Computed values

## cubic barium zirconate (Pm-3m, cubic), input structure: Amm2 (No. 38)
PBE results
remark: doubtful
static dielectric constant: 65.3
expt.: static permittivity = 43 (ceramic, at 1 MHz)

## LiMgN (lithium magnesium nitride) (Pnma, orthorhombic)
PBEsol results
static dielectric constant: 11.4

## GaAlP2 (R3m)
PBEsol results
static dielectric constant: 11.6

## TiSiC2 (P63mc), -0.8% biaxial strain in the (11-20) plane
PBE results
remark: doubtful
static dielectric constant: 19.1

## ordered WS1.5Se0.5 (P3m1, trigonal), external pressure of 4.5 GPa
PBE+D3(BJ) results
static dielectric constant: 13.2

## SnSi5Ge6 (C2, monoclinic)
r2SCAN results
remark: doubtful
static dielectric constant: 14.1

## Ba4PdO6 (R-3c, rhombohedral)
PBE results
remark: doubtful
static dielectric constant: 21.7

## rutile titanium dioxide, +0.5% biaxial strain parallel to (001)
r2SCAN results
static dielectric constant: 796.7
expt.: unstrained TiO2 (rutile, P42/mnm): static permittivity = 100 (static)

## zinc-blende AlP (F-43m)
PBEsol results
static dielectric constant: 10.5
expt.: static permittivity = 9.8 (compilation)

## Ga2AlP3 (Imm2, orthorhombic)
PBEsol results
static dielectric constant: 11.9

## wurtzite aluminum antimonide, [1-100]–[0001] shear strain: +3%
PBEsol results
remark: doubtful
static dielectric constant: 13.1
expt.: unstrained AlSb (F-43m): static permittivity = 12.04

## ordered Sn0.5Si0.5O2 (P21/c, monoclinic), external pressure of 8 GPa
PBEsol results
static dielectric constant: 13.7

## K4ZnP2 (R-3m, rhombohedral), +1% biaxial strain parallel to (0001)
r2SCAN results
static dielectric constant: 8.0

## ordered Mg0.5Zn0.5O (P3m1, trigonal)
PBEsol results
static dielectric constant: 7.6

## ordered Ga0.25Al0.75N (Pm, monoclinic), +1% biaxial strain parallel to (010)
PBEsol results
static dielectric constant: 9.3

## rock-salt YbS (Fm-3m)
PBE results
static dielectric constant: 12.0
expt.: static permittivity = 9.5

## cubic lanthanum aluminate (Pm-3m, cubic)
PBE results
static dielectric constant: 41.3
expt.: LaAlO3 (perovskite, R-3c): static permittivity = 23 (ceramic, at microwave frequency)

## w-boron nitride (P63mc, hexagonal), under uniaxial strain of +2% in the [0001] direction
PBEsol results
static dielectric constant: 7.0
expt.: unstrained BN (phase not stated): static permittivity = 7.1

## wurtzite gallium nitride, external pressure of 8 GPa
PBEsol results
static dielectric constant: 9.8
expt.: GaN (wurtzite, P63mc) at ambient pressure: static permittivity = 9

## zinc-blende gallium phosphide (F-43m, cubic), lattice parameters set to AlP values
r2SCAN results
static dielectric constant: 11.6
expt.: unstrained GaP (zincblende, F-43m): static permittivity = 11.1 (298 K)

## cubic perovskite potassium magnesium fluoride (Pm-3m, cubic), (110) biaxial strain, ε_∥ = +1%, ε_⊥ = 0
PBE results
static dielectric constant: 7.3
expt.: unstrained KMgF3 (Pm-3m): static permittivity = 5.39 (single crystal, infrared reflectivity at room temperature)

## tetragonal germanium dioxide, external pressure of 16 GPa
LDA results
static dielectric constant: 11.5
expt.: GeO2 (P42/mnm) at ambient pressure: static permittivity = 14.5 (single crystal, in the basal plane, infrared reflectance)

## sulvanite Cu3VS4 (P-43m, cubic)
PBEsol results
static dielectric constant: 7.9

## ZnGaAlSe4 (I-4, tetragonal), external pressure of 2 GPa
PBEsol results
static dielectric constant: 10.1

## K4CdP2 (R-3m, rhombohedral), under uniaxial strain of -0.8% in the [11-20] direction
r2SCAN results
remark: doubtful
static dielectric constant: 7.8

## Al3PAs2 (Imm2, orthorhombic)
PBEsol results
static dielectric constant: 11.2

## Ag2S (silver sulfide) (Cmcm, orthorhombic), +2.4% biaxial strain parallel to (100)
PBEsol results
remark: doubtful
static dielectric constant: 12.4
expt.: unstrained Ag2S (P21/c): static permittivity = 10 (300 K)

## α-MgCl2 (R-3m)
PBE+D3(BJ) results
static dielectric constant: 5.4

## Ag2TaSbO6 (R-3, rhombohedral)
PBE results
static dielectric constant: 29.7

## In2AlGaP3As (Pmm2, orthorhombic), external pressure of 3 GPa
PBE results
remark: doubtful
static dielectric constant: 13.0

## YInN2 (R-3m)
PBEsol results
static dielectric constant: 36.4

## alpha-beryllium bromide, under uniaxial strain of +3% in the [001] direction
PBE+D3(BJ) results
static dielectric constant: 4.1